Simulation summary

compound  symmetry  method  remark  result  expt.
SrTi(PO4)2  #15  HSE  -  computed minimum direct energy gap 4.64 eV; computed energy gap including spin-orbit interaction 4.61 eV; D_calc 3.43 g cm⁻³; energy above the convex hull of competing phases -9 meV/atom  density 3.492 g/cm³ (single crystal, 298 K, X-ray density, single-crystal X-ray diffraction); SrTi(PO4)2 (phase not stated): optical gap 3.6 eV (UV absorption edge, UV-Vis absorption)
π-erbium orthoborate  -  HSE  4f levels left out  computed minimum direct energy gap 7.47 eV  -
La2SiO5  P21/c  HSE  -  computed minimum direct energy gap 6.30 eV  -
AgV2O6  P-1  HSE  -  computed minimum direct energy gap 1.86 eV  -
La2O2(SO4)  C2/c  HSE  -  computed minimum direct energy gap 6.98 eV  band gap 5.3 eV (monoclinic)
LiInTeS  #24  HSE  -  computed minimum direct energy gap 2.48 eV  -
rock salt germanium telluride  -  r2SCAN+rVV10  -  computed minimum direct energy gap 0.12 eV  -
Cu2SnSe2S  #9  HSE  -  computed minimum direct energy gap 0.36 eV  -
AgZnGaS3  #9  HSE  -  computed minimum direct energy gap 2.29 eV  -
InAsSe  Pnma  HSE  -  computed minimum direct energy gap 1.20 eV  -
FeWO4 (iron tungstate)  #2  r2SCAN+U  -  computed minimum direct energy gap 1.91 eV  -
YSb3Se6  #11  HSE  -  computed minimum direct energy gap 1.22 eV  -
Ca3Nb2O8  #64  HSE  -  computed minimum direct energy gap 6.24 eV; D_calc 3.64 g cm⁻³; energy above the convex hull of competing phases 36 meV/atom  Ca3Nb2O8 (phase not stated): density 4.23 g/cm³
Tl2Te3 (dithallium tritelluride)  #9  HSE  -  computed minimum direct energy gap 1.23 eV  Tl2Te3 (C2/c): band gap 0.7 eV
Ba3(AsO4)2 (barium arsenate)  #166  HSE  -  computed minimum direct energy gap 6.49 eV; computed energy gap including spin-orbit interaction 6.27 eV  -
Mg2Si2As3P  C2  HSE  -  computed minimum direct energy gap 1.83 eV  -
CeSc3(BO3)4  R32  HSE  -  computed minimum direct energy gap 4.79 eV  -
MgMn2As2  #164  HSE  -  computed minimum direct energy gap 1.78 eV; computed energy gap including spin-orbit interaction 1.59 eV  -
Tb2MgSe4  #227  HSE  4f levels left out  computed minimum direct energy gap 2.07 eV  -
wurtzite-derived cadmium germanium nitride  -  HSE  -  computed minimum direct energy gap 2.26 eV  -
NiWO4 (nickel tungstate)  #14  HSE  -  computed minimum direct energy gap 1.77 eV  NiWO4 (P2/c): smallest direct gap 3.0 eV (nanostructure, UV-Vis-NIR absorbance)
CaZr(AsO4)2  #119  HSE  -  computed minimum direct energy gap 5.83 eV; D_calc 4.58 g cm⁻³; energy above the convex hull of competing phases 23 meV/atom  -
TiGeO4  #65  HSE  -  computed minimum direct energy gap 2.97 eV; computed energy gap including spin-orbit interaction 2.97 eV; D_calc 5.20 g cm⁻³; energy above the convex hull of competing phases 24 meV/atom  -
Ba2CaC6O6N6  #148  HSE06+D3  -  computed minimum direct energy gap 6.11 eV; D_calc 3.72 g cm⁻³; energy above the convex hull of competing phases -24 meV/atom  -
TlY2CuSe4  Cmcm  HSE  -  computed minimum direct energy gap 1.98 eV; D_calc 6.10 g cm⁻³; energy above the convex hull of competing phases -1 meV/atom  -
Bi3O2S3  I4/mmm  HSE  -  computed minimum direct energy gap 0.84 eV  -
ScAl2CON  #166  r²SCAN  -  computed minimum direct energy gap 0.92 eV  -
MgZr2O5  #63  r²SCAN  -  computed minimum direct energy gap 5.03 eV  -
LuCuO2  #166  HSE  -  computed minimum direct energy gap 4.08 eV  -
CaLaCrMoO6  #7  r2SCAN+U  -  computed minimum direct energy gap 1.33 eV; computed energy gap including spin-orbit interaction 1.30 eV  -
hexagonal ErInO3  -  r2SCANh  4f levels left out  computed minimum direct energy gap 3.59 eV; computed energy gap including spin-orbit interaction 3.35 eV  -
ZnInGaS4  I-4  r²SCAN  -  computed minimum direct energy gap 2.46 eV  -